DFT results

[revPBE+D3(BJ)] Al4Sr (I4/mmm), -1.5% uniaxial strain along [001]: theoretical energy band gap = 0.0 eV
[PBEsol] SnSiO4 (I4_1md): θD from the mean sound velocity = 625.5 K
[HSE06@PBE] hafnium disulfide (HfS2) (P6_3mc): theoretical energy band gap = 1.9 eV [measured: HfS2 (P-3m1): band gap 1.96 eV (indirect)]
[LDA] PtKCsF6 (F-43m): atomic volume = 16 Å³ per atom
[optB88-vdW] B2 AlRh (Pm-3m): bulk elastic modulus = 197 GPa
[PBE0] zinc-blende AlP (F-43m): theoretical direct band gap = 4.927 eV [measured: smallest direct gap 3.62 eV (zincblende, 300 K, excitonic gap, photoluminescence)]
[PBEsol] LaAs (P63/mmc), started as wurtzite: mass per unit volume = 5.096 g/cc, average nearest-neighbour interatomic distance = 2.972 Å, lattice constant a = 5.147 Å, cell parameter along the c axis = 6.073 Å, closest interatomic contact involving lanthanum = 2.972 Å
[revPBE] silver iodide (AgI) (Fm-3m), +1.6% biaxial strain in the (001) plane: theoretical direct band gap = 2.603 eV [measured: unstrained AgI (P63mc): band gap 2.8 eV]
[CHGNet 0.3.0 (machine-learned potential)] rocksalt chromium nitride (Fm-3m) (remark: not the ground state): arithmetic mean of the Voigt and Reuss shear moduli = 44.78 GPa, VRH-averaged elastic modulus E = 123.0 GPa, single-crystal elastic constant C11 = 264.9 GPa, single-crystal elastic constant C12 = 111.4 GPa, single-crystal elastic constant C44 = 30.74 GPa, Poisson's ratio (Hill) = 0.374 [measured: Young's modulus 400 GPa (298 K); CrN (Fm-3m): C11 540 GPa (film, X-ray diffraction strain analysis of a polycrystalline coating), Poisson's ratio 0.22 (film)]
[rev-vdW-DF2] WTa4N4Cl4 (P3m1), at 2 GPa: D(E) averaged from about 0.4 eV below to about 0.4 eV above EF = 0.525 states/eV per atom
[HSE06@PBE] In2SeS, sheet: theoretical energy band gap = 2.6 eV
[PBEsol] DyNbS4 (I-4m2), at 1 GPa: lattice constant a = 5.002 Å, cell parameter along the c axis = 10.98 Å, mass per unit volume = 4.637 g/cc, average nearest-neighbour interatomic distance = 2.449 Å, minimum distance from Dy to its nearest neighbors = 2.526 Å, maximum first-shell bond length around dysprosium = 2.693 Å